| Compound | Space group | Theory | Remark | Bulk modulus [GPa] | experiment |
|---|---|---|---|---|---|
| alpha-Sn | - | r2SCAN+rVV10 | - | 46 | bulk modulus 42.5 GPa (semiconducting form) |
| Bi-V | - | PBEsol | - | 61 | Bi (R-3m): bulk modulus 30.8 GPa (295 K, measured on polycrystal) |
| rock salt GaAs | Fm-3m | RPBE | - | 67 | GaAs (cubic, F-43m): bulk modulus 75 GPa |
| In2Al2AsSb3 | Pmm2 | PBEsol | - | 51 | - |
| VZr | Pm-3m | CHGNet 0.3.0 (machine-learned potential) | not the ground state | 141 | - |
| Cr4GaSiC2 | P-6m2 | PET-OMat-S (machine-learned potential) | - | 183 | - |
| In4GaP3As2 | R3m | GFN1-xTB (tight binding) | - | 63 | - |
| Ag3Cu3Sn2 | Pm | PET-OMAD-S (machine-learned potential) | - | 100 | - |
| A15 Ta3Si | - | SevenNet-l3i5 (machine-learned potential) | - | 207 | - |
| CuPt-type InGaP2 | - | GFN1-xTB (tight binding) | - | 71 | - |
| V2IrNiSi2 | R3m | PET-OMat-S (machine-learned potential) | - | 160 | - |
| MgCd2ZnSe4 | Cm | MACE-MPA-0+D3(BJ) (machine-learned potential) | - | 49 | - |
| TiCo2Be | Fm-3m | r2SCAN | - | 208 | - |
| ZrW2TiSi4 | Pm | MACE-MPA-0 (machine-learned potential) | doubtful: it relaxed to a cell whose proportions differ from the given one's by over 8% | 161 | - |
| cubic Ag2O | Pn-3m | PBE | - | 70 | - |
| β′-ZnAg | Pm-3m | MACE-MPA-0 (machine-learned potential) | - | 87 | - |